| Formula | Space group | Case | Method | Remark | Result | experiment |
|---|---|---|---|---|---|---|
| Ta3Nb3Al4 | Amm2 | - | r²SCAN | - | density of states within about 0.2 eV of the Fermi energy 0.326 states/eV per atom | - |
| Pb₃HfTi₂O₉ | Cmmm | at a pressure of 2 GPa | PET-MAD-S 1.6 (machine-learned potential) | - | V/N 13 Å3/atom | - |
| BaCaNb2O6 | P4/mmm | - | r²SCAN | - | min. optical phonon freq. at Γ (imag. as negative) -73.08 cm⁻¹ | - |
| IrPdNi2Si4 | Pm | - | SevenNet-l3i5 (machine-learned potential) | - | incompressibility 167 GPa | - |
| Pt2Ru2GeSi3 | Pm | +3% biaxial strain in the (001) plane | GGA-PBEsol | - | calculated energy band gap 0.0 eV | - |
| PtNiSi₂ | Pmn2₁ | uniaxial strain ε = +2.25% along [010] | GGA-PBE | - | lattice parameter a 3.476 angstrom; b 5.525 angstrom; cell length c 5.819 angstrom; crystal density 9.210 g/cm³; average nearest-neighbor distance 2.368 angstrom; shortest Ni–X distance (X in the first shell) 2.365 angstrom | - |
| YLuAl₂O₆ | P3̄m1 | +0.8% equibiaxial strain in (101̄0) | GGA-PBE | - | calculated min. direct gap 3.782 eV | - |
| perovskite NaSbO3 | Pnma | - | GGA-PBEsol | - | V/N 11 Å3/atom | volume 11.21 Å³/atom (diffraction) |
| Sn₃SiGe₄ | Cm | +1% (001) biaxial strain, out-of-plane dimension fixed | GGA-PBEsol | - | strain energy 2.079 meV per atom; average in-plane stress (σxx + σyy)/2 (tensile > 0) 1.242 GPa | - |
| TiZr2Al | R-3m | +1.6% uniaxial strain along [11-20] | GGA-PBE | - | mean transverse strain ε_trans -0.571 % | - |
| VSnTe4 | - | sheet | GGA-PBE | doubtful | density of states within about 0.2 eV of the Fermi energy 0.461 states/eV per atom | - |
| Ge₂SbGaTe₅ | P3m1 | +1.5% equibiaxial strain in (0001) | rev-vdW-DF2 | - | strain energy 2.416 meV per atom; average in-plane stress (σxx + σyy)/2 (tensile > 0) 0.933 GPa | - |